Within DFT (PBEsol), Ti$_6$CO$_2$ [Pnnm] is found to have a cell volume per atom of 12.1 Å³ per atom.
LaAuCuPt [Cmc21] was studied in DFT (r2SCAN), where its cell volume per atom equals 20.1 Å³ per atom.
Within DFT (PBEsol), Pd3Te [I-4] is found to have a cell volume per atom of 16.9 Å³ per atom.
Within PET-OMAD-S (machine-learned potential), CsTl$_2$NbTe$_4$ [I$\bar{4}$2m] is found to have a cell volume per atom of 37.8 Å³ per atom.
SrCaPt$_2$Al$_6$ [Amm2] was studied in DFT (r2SCAN), where its cell volume per atom equals 20.2 Å³ per atom.
Within MACE-MPA-0 (machine-learned potential), Pt$_3$Ge$_4$ [C2/m] is found to have a cell volume per atom of 18.0 Å³ per atom.
Within DFT (PBEsol), Ni3AgAl2 [P4/mmm] is found to have a cell volume per atom of 12.3 Å³ per atom.
Within DFT (r2SCAN), PbCdSn$_2$Te$_4$ [Pmmm] is found to have a cell volume per atom of 31.8 Å³ per atom.
Within DFT (PBEsol), KGaH [C2/m] is found to have a cell volume per atom of 21.2 Å³ per atom.
Within r2SCAN+SOC, WMo [Fd$\bar{3}$m] is found to have a cell volume per atom of 15.8 Å³ per atom.
Within MACE-MPA-0 (machine-learned potential), Zr3TiVN5 [Imm2] (remark: not the ground state) is found to have a cell volume per atom of 11.2 Å³ per atom.
Within DFT (PBEsol), La$_6$Ru$_6$Zn$_2$Cd [Immm] is found to have a cell volume per atom of 21.2 Å³ per atom.
Within MS0, LiLuS$_2$ [I4$_1$/amd] is found to have a cell volume per atom of 19.2 Å³ per atom.
Within DFT (r2SCAN), Sr2Au2PAs [P-6m2] is found to have a cell volume per atom of 24.0 Å³ per atom.
La$_6$AlTe$_2$ [P$\bar{6}$2m] was studied in PET-MAD-S 1.6 (machine-learned potential), where its cell volume per atom equals 32.5 Å³ per atom.
Sr4PbO6 [R-3c] was studied in optPBE-vdW, where its cell volume per atom equals 16.6 Å³ per atom.
Within MACE-MPA-0 (machine-learned potential), Hf$_3$MoRu$_2$ [P4/mmm] is found to have a cell volume per atom of 17.6 Å³ per atom.
Within PET-OMat-S (machine-learned potential), Sc6As2S [C2/m] is found to have a cell volume per atom of 20.5 Å³ per atom.
TaTiSi [P4/mbm] was studied in AM05, where its cell volume per atom equals 15.4 Å³ per atom.
M-YTaO$_4$ [C2/c] was studied in DFT (r2SCAN), where its cell volume per atom equals 12.3 Å³ per atom. Experiment gives YTaO4 (P2/c) a volume of 12.22 Å³/atom (diffraction).
MgHg$_2$Se$_3$ [Cm] was studied in PET-MAD-S 1.6 (machine-learned potential), where its cell volume per atom equals 28.6 Å³ per atom.
Within r2SCAN+rVV10, MnIr$_3$ [P6$_3$/mmc] (remark: not the ground state) is found to have a cell volume per atom of 13.7 Å³ per atom.
Tl2CdTiO4 [I-4] was studied in BEEF-vdW, where its cell volume per atom equals 19.7 Å³ per atom.
Within DFT (PBEsol), monoclinic In4Ga4SeSTe6 [Pm] is found to have a cell volume per atom of 25.2 Å³ per atom.
Within AM05, Mg2Zn3O5 [C2] is found to have a cell volume per atom of 11.9 Å³ per atom.
Within hybrid DFT (HSE06), Fr$_2$ScInCl$_6$ [Fm$\bar{3}$m] is found to have a cell volume per atom of 34.6 Å³ per atom.
Within mBEEF, TiNbPt$_6$ [P4/mmm] is found to have a cell volume per atom of 14.8 Å³ per atom.
Within PET-OMAD-S (machine-learned potential), ZrCd [P4/nmm] is found to have a cell volume per atom of 21.0 Å³ per atom.
Sc$_4$CNSe$_2$ [P2/m] was studied in DFT (r2SCAN), where its cell volume per atom equals 15.9 Å³ per atom.
Within DFT (PBEsol), Sr$_5$Ga$_2$ [C2/c] is found to have a cell volume per atom of 38.7 Å³ per atom.
Ga2SbBi [I-42d] was studied in DFT (PBEsol), where its cell volume per atom equals 30.0 Å³ per atom.
Cu3SbSe4 [Pmm2] was studied in PET-OMat-S (machine-learned potential), where its cell volume per atom equals 23.4 Å³ per atom. When Cu3SbSe4 (I-42m) is measured, the volume is 22.59 Å³/atom (diffraction).